Calculated properties

* AlLuTa2O8 (aluminum lutetium tantalum oxide) (P2): SCAN volume 11.2 Å³ per atom
* Sn (R-3): DFT (PBE) volume 32.2 Å³ per atom; vs lab value: Sn (I41/amd): volume = 27.05 Å³/atom (diffraction)
* Sr2ZrGeO6 (Fm-3m): MACE-MPA-0 (machine-learned potential) volume 12.9 Å³ per atom
* MgO (P63mc): TPSS volume 12.1 Å³ per atom; vs lab value: MgO (Fm-3m): volume = 9.33 Å³/atom (298 K, diffraction)
* Nb2TaRe (P2/m): DFT (PBEsol) volume 16.6 Å³ per atom
* ordered In0.5Ga0.5FeO3 (P-3m1), +1.5% (10-10) biaxial strain: DFT (PBE) volume 11.6 Å³ per atom
* β-Si3N4 (P63/m), -1% uniaxial strain along [1-100]: DFT (PBE) volume 10.6 Å³ per atom; vs lab value: unstrained Si3N4 (P63/m): volume = 10.39 Å³/atom (150 K, diffraction)
* RuO2 (P42/mnm), +0.5% uniaxial strain along [001]: PW91 volume 10.7 Å³ per atom; vs lab value: unstrained RuO2 (P42/mnm): volume = 10.46 Å³/atom (diffraction)